First-principles data

- HgAg2SiSe3Te (#8), biaxially strained by +1.5% in the (001) plane: PET-OMat-S (machine-learned potential) lowest Γ-point phonon frequency excluding acoustic modes (imaginary reported as negative) 18.84 cm^-1
- Ga2MnSe4 (#82), biaxially strained by -2.4% in the (001) plane: r2SCAN cell volume per atom 24.6 Å³/atom [measured: unstrained Ga2MnSe4 (I-4): volume 24.76 Å³/atom (diffraction)]
- Sn2VS6 (#148): rVV10 incompressibility 41 GPa
- N (#194): r²SCAN+D3(BJ) lowest Γ-point phonon frequency excluding acoustic modes (imaginary reported as negative) -44.74 cm^-1
- Al2Cu2Rh (#156): TASK electronic DOS in a window of about ±0.2 eV centered on the Fermi energy 0.384 states/eV per atom
- Sn2Rh (#225), in the unit cell of PtSn2: HSE06 calculated E_gap 0.00 eV [measured: unstrained Sn2Rh (C16, I4/mcm): band gap 0 eV (a metal, no gap)]
- Hf2ZrS6 (Cm), +2% uniaxial strain along [100], other dimensions held: r2SCAN (remark: without LO-TO splitting) highest phonon wavenumber at q = 0 (without LO–TO splitting) 398 cm^-1
- WHfSi (#46): PBEsol electronic DOS in a window of about ±0.2 eV centered on the Fermi energy 0.512 states/eV per atom, VRH shear modulus G 113.7 GPa, Hill Young's modulus EH 288.8 GPa, Drude plasma energy ħω_p averaged over directions 2.693 eV, orientationally averaged ρλ figure of merit 24.31 10⁻¹⁶ Ω m², ν (Hill average) 0.270
- InY2C (#166): SevenNet-l3i5 (machine-learned potential) incompressibility 77 GPa
- MgSr2SbAs (#36): r²SCAN+rVV10 (remark: doubtful: it includes the strain energy of another functional's geometry) enthalpy of formation -1.20 eV/atom
- ordered Rb0.8Na0.2H (#166): HSE06 (remark: doubtful) me* 0.49 m_e
- wolframite-type InVO4 (P2/c): r2SCAN cell volume per atom 11.0 Å³/atom [measured: InVO4 (Cmcm): volume 13.53 Å³/atom (diffraction)]
- TlMgF3 (#221), under an applied pressure of 8 GPa: r2SCAN (remark: without LO-TO splitting) highest phonon wavenumber at q = 0 (without LO–TO splitting) 481 cm^-1
- InCd2AgSe2S2 (#42), in the unit cell of NaCd2InSe2S2: HSE12 calculated E_gap 1.66 eV
- ordered Mg0.5Cd0.5Al2O4 (#216): vdW-DF2 me* 0.33 m_e
- Sn2CdBeAs4 (#82): r2SCAN calculated E_gap 0.45 eV
- Na6OSe2 (P-3m1): r2SCAN me* 0.25 m_e
- BaPBiO6 (#149): HSE06 (remark: without LO-TO splitting) highest phonon wavenumber at q = 0 (without LO–TO splitting) 735 cm^-1
- Li4Ta3NbO12 (Im-3m): SevenNet-0 (machine-learned potential) incompressibility 195 GPa
- NbTa2TiC4 (#25): HISS electronic DOS in a window of about ±0.2 eV centered on the Fermi energy 0.260 states/eV per atom
- Hf2OS (P63/mmc), on the lattice of Hf2CS: HISS calculated E_gap 0.00 eV
- WSnCaO6 (#149): LDA elastic tensor component C33 101.1 GPa, elastic tensor component C44 47.96 GPa, ν (Hill average) 0.303, polycrystalline longitudinal sound velocity 5.270 km s⁻¹, polycrystalline transverse sound velocity 2.801 km s⁻¹, Debye temperature from elastic constants 397.2 K
- InBaN (#129): WC lowest Γ-point phonon frequency excluding acoustic modes (imaginary reported as negative) 63.99 cm^-1
- δ-GaSe (P63mc), -1% uniaxial strain along [11-20]: r²SCAN+D3(BJ) lattice parameter along the a axis 3.752 Å, lattice parameter c 32.26 Å, density 5.054 g cm⁻³, average distance from each atom to its closest neighbor 2.439 Å, shortest Ga nearest-neighbour distance 2.429 Å, maximum distance from Ga to its first-shell neighbors 2.456 Å [measured: unstrained GaSe (4-layer polytype, P63mc): a = 3.755, c = 31.99 Å (crystal structure determination); unstrained GaSe (hexagonal): density 5.03 g/cm³ (300 K)]